1. orthorhombic Ni2RuSe6 (Pca21), transition: Néel: r2SCAN linear response, Monte Carlo linear-response Néel temperature TN 121 K
2. hexagonal BaCo3O6 (P63/m), transition: Néel: r2SCAN linear response, Monte Carlo linear-response Néel temperature TN 58 K
3. orthorhombic CsFe2F7 (Pmc21), transition: Néel: r2SCAN linear response, Monte Carlo linear-response Néel temperature TN 339 K
4. orthorhombic CsFeO2 (Cmce), transition: Néel: r2SCAN linear response, Monte Carlo linear-response Néel temperature TN 464 K
5. tetragonal KNiBrCl2 (P4/mmm): r2SCAN linear response, Monte Carlo linear-response Néel temperature TN 490 K
6. tetragonal CsCoO2 (I-42d), transition: Néel: r2SCAN linear response, Monte Carlo linear-response Néel temperature TN 540 K [lab value: CsCoO2 (Cmce): Néel temperature = 423.7 K (by muon-spin relaxation)]
7. tetragonal CaFeO2Br (P4mm): r2SCAN linear response, Monte Carlo linear-response Néel temperature TN 528 K
8. orthorhombic RbLuMnSe3 (Cmcm): r2SCAN linear response, Monte Carlo linear-response Néel temperature TN 120 K
9. CsCoFeO4 (P2221): r2SCAN linear response, Monte Carlo linear-response Néel temperature TN 1465 K
10. tetragonal Na2CoS2 (P-4m2): r2SCAN linear response, Monte Carlo linear-response Néel temperature TN 179 K
11. Pd2TeO6 (P312), transition: Néel: r2SCAN linear response, Monte Carlo linear-response Néel temperature TN 117 K
12. orthorhombic MoTcFeB2 (Cmmm), transition: Néel: PBE linear response, Monte Carlo linear-response Néel temperature TN 338 K
13. rhombohedral KPd2F6 (R-3), transition: Néel: r2SCAN linear response, Monte Carlo linear-response Néel temperature TN 485 K
14. orthorhombic CoICl (I212121), transition: Néel: r2SCAN linear response, Monte Carlo linear-response Néel temperature TN 79 K
15. tetragonal KCoO2 (I-42d): r2SCAN linear response, Monte Carlo linear-response Néel temperature TN 532 K
16. tetragonal NaFe4As4 (P4mm), transition: Néel: r2SCAN linear response, Monte Carlo linear-response Néel temperature TN 448 K
17. monoclinic Na2OsTaO6 (P21/c), transition: Néel: r2SCAN linear response, Monte Carlo linear-response Néel temperature TN 561 K
18. monoclinic CdFeOCl3 (P2/m), transition: Néel: r2SCAN linear response, Monte Carlo linear-response Néel temperature TN 463 K
19. monoclinic CuFe2Ge2N5 (C2), transition: Néel: r2SCAN linear response, Monte Carlo linear-response Néel temperature TN 708 K
20. trigonal Rb3Pd2PtF9 (P-3m1): r2SCAN linear response, Monte Carlo linear-response Néel temperature TN 796 K
21. VRhAs (Pnma): r2SCAN linear response, Monte Carlo linear-response Néel temperature TN 618 K
22. tetragonal NaFeAs (P4/nmm), transition: Néel: r2SCAN linear response, Monte Carlo linear-response Néel temperature TN 169 K [lab value: Néel temperature = 41 K]
23. zinc-blende CoO (F-43m), transition: Néel: r2SCAN+U linear response, Monte Carlo linear-response Néel temperature TN 54 K [lab value: CoO (cubic, Fm-3m): Néel temperature = 291 K]
24. orthorhombic LaFeO3, transition: Néel: r2SCAN+U linear response, Monte Carlo linear-response Néel temperature TN 568 K [lab value: Néel temperature = 740 K (bulk)]
25. Sr3Tc2O7 (I4/mmm): r2SCAN linear response, Monte Carlo linear-response Néel temperature TN 632 K
26. rhombohedral TlFeO2 (R-3c), transition: Néel: r2SCAN linear response, Monte Carlo linear-response Néel temperature TN 958 K
27. hexagonal Ni2MnSe3 (P63/mcm): r2SCAN linear response, Monte Carlo linear-response Néel temperature TN 601 K
28. tetragonal RbCuMnS2 (I-4m2): r2SCAN linear response, Monte Carlo linear-response Néel temperature TN 237 K
29. CuFeS2 (I-42d): r2SCAN linear response, Monte Carlo linear-response Néel temperature TN 718 K [lab value: Néel temperature = 815 K]
30. rhombohedral CaReO3 (R-3c): r2SCAN linear response, Monte Carlo linear-response Néel temperature TN 904 K
31. monoclinic KFeS2 (C2/c), transition: Néel: r2SCAN linear response, Monte Carlo linear-response Néel temperature TN 351 K [lab value: Néel temperature = 250 K (by neutron diffraction and heat capacity)]
32. tetragonal K2NiPtF6 (P4/m), transition: Néel: PBE linear response, Monte Carlo linear-response Néel temperature TN 560 K